Computed values

Q: What does PBE give for Ca5As3H in P63/mcm (-1% biaxial strain in the (0001) plane)?
A: The calculated energy gap is 0.5 eV.

Q: What does PBEsol give for cubic MgCuAl4O8 in F-43m, cubic (remark: doubtful)?
A: The electronic DOS in a window of about ±0.4 eV centered on the Fermi energy is 0.239 states/eV per atom and the spin polarization near EF is -77.07 %.

Q: What does LDA give for Pt2GePb in Pmn21?
A: The volume per atom is 18 Å3/atom.

Task: estimate the PBE result for tetragonal InHF2 in P4/mmm, tetragonal (+3% biaxial strain in the (001) plane).
Answer: ε(0) 11

Q: What does SCAN give for cubic ordered CdHf0.5Zr0.5O3 in Fm-3m, cubic (remark: doubtful)?
A: The electronic DOS in a window of about ±0.2 eV centered on the Fermi energy is 0.031 states/eV per atom.

Q: What does PBE give for orthorhombic CrCoF2Cl2 in Cmmm, orthorhombic?
A: The calculated energy gap is 0.0 eV.

Task: estimate the PBEsol result for tetragonal Sr2TiNbO6 in P4/mmm, tetragonal.
Answer: volume per atom 12 Å3/atom

Q: What does rev-vdW-DF2 give for NbOCl3 in P-421m (+1.2% uniaxial strain along [100])?
A: The volume per atom is 23 Å3/atom.
In the lab, unstrained NbOCl3 (P-421m) shows a volume of 23.43 Å³/atom (diffraction).

Q: What does PET-OMAD-S (machine-learned potential) give for Ta3WC2N2 in Cm?
A: The Voigt–Reuss–Hill shear modulus is 205.2 GPa and the isotropic Young's modulus in the Voigt–Reuss–Hill (VRH) scheme is 507.3 GPa.

Q: What does LDA give for δ-MoN in P6_3mc, hexagonal (+1% biaxial strain in the (0001) plane)?
A: The strain perpendicular to the (0001) plane is -0.612 %.

Task: estimate the r²SCAN result for Ca2MgH4Bi2O10 in P-1 (remark: doubtful: it includes the strain energy of another functional's geometry).
Answer: enthalpy of formation -1.7 eV per atom

Task: estimate the AM05 result for monoclinic ordered Mg0.2Cd0.8O in Cm, monoclinic (at 2.5 GPa).
Answer: calculated smallest direct gap 0.219 eV

Q: What does PBEsol give for CaYPS in P4/mmm (-0.8% biaxial strain in the (100) plane)?
A: The electronic DOS in a window of about ±0.2 eV centered on the Fermi energy is 0.035 states/eV per atom, the strain energy is 1.551 meV/atom and the mean in-plane normal stress in the tension-positive convention is -1.265 GPa.

Task: estimate the PBEsol result for monoclinic ordered Si0.5Ge0.5 in P2_1/m, monoclinic (-1% biaxial strain in the (001) plane) (remark: without LO-TO splitting).
Answer: highest Γ-point phonon frequency 490 1/cm
When Si0.5Ge0.5 (diamond-type random alloy, Fd-3m) is measured, the highest zone-centre phonon is 490 cm⁻¹ (film, 300 K, Raman scattering).

Task: estimate the PBE result for B2 AgLa.
Answer: electronic DOS in a window of about ±0.2 eV centered on the Fermi energy 1.095 states/eV per atom, average electron speed at the Fermi level 4.424 10⁵ m/s, Voigt–Reuss–Hill shear modulus 13.57 GPa, isotropic Young's modulus in the Voigt–Reuss–Hill (VRH) scheme 37.37 GPa, elastic tensor component C11 59.48 GPa and elastic tensor component C12 46.10 GPa
In experiments on AgLa (Pm-3m), the C11 is 60.3 GPa (270 K, elastic constant measurement) and the C12 is 43.2 GPa (270 K, elastic constant measurement).

Q: What does r²SCAN give for monoclinic ordered MgGe0.5Si0.5O3 in Cc, monoclinic?
A: The electron effective mass m* is 0.46 mₑ.

Q: What does PBE+D3(BJ) give for trigonal ordered In0.5Al0.5N in P3m1, trigonal?
A: The calculated smallest direct gap is 0.626 eV.
Experiment gives In0.5Al0.5N (alloy, wurtzite, P63mc) an optical gap of 2.56 eV (film, sputtered on sapphire, degenerate n-type 10^20-10^21 cm-3, Burstein-Moss shifted).

Q: What does PET-OMAD-S (machine-learned potential) give for TaWMoN3 in P-6m2?
A: The enthalpy of formation is -0.7 eV per atom.

Task: estimate the LDA result for HfNb2N3 in P-3m1.
Answer: electronic DOS in a window of about ±0.2 eV centered on the Fermi energy 0.419 states/eV per atom

Q: What does revPBE give for cubic AuLi3 in Pm-3m, cubic?
A: The electronic DOS in a window of about ±0.2 eV centered on the Fermi energy is 0.337 states/eV per atom, the Voigt–Reuss–Hill shear modulus is 16.55 GPa, the isotropic Young's modulus in the Voigt–Reuss–Hill (VRH) scheme is 43.05 GPa, the elastic tensor component C11 is 49.37 GPa, the elastic tensor component C12 is 29.24 GPa and the elastic tensor component C44 is 23.11 GPa.

Task: estimate the PBEsol result for hexagonal LuGaO3 in P6_3/mmc, hexagonal (+0.5% biaxial strain in the (0001) plane) (remark: without LO-TO splitting).
Answer: highest Γ-point phonon frequency 705 1/cm

Task: estimate the rev-vdW-DF2 result for monoclinic TaMoCN in Cm, monoclinic (on the lattice of TaNbCN).
Answer: electronic density of states at the Fermi level N(EF) 0.145 states/eV per atom

Task: estimate the BLYP result for orthorhombic ordered Hf0.75Zr0.25O2 in Amm2, orthorhombic (+3% uniaxial strain along [001], other dimensions held).
Answer: strain energy 6.623 meV/atom and uniaxial normal stress (compression negative) 5.535 GPa

Q: What does MACE-MPA-0+D3(BJ) (machine-learned potential) give for triclinic Al2Ge4O11 in P-1, triclinic (remark: without LO-TO splitting)?
A: The highest Γ-point phonon frequency is 1026 1/cm.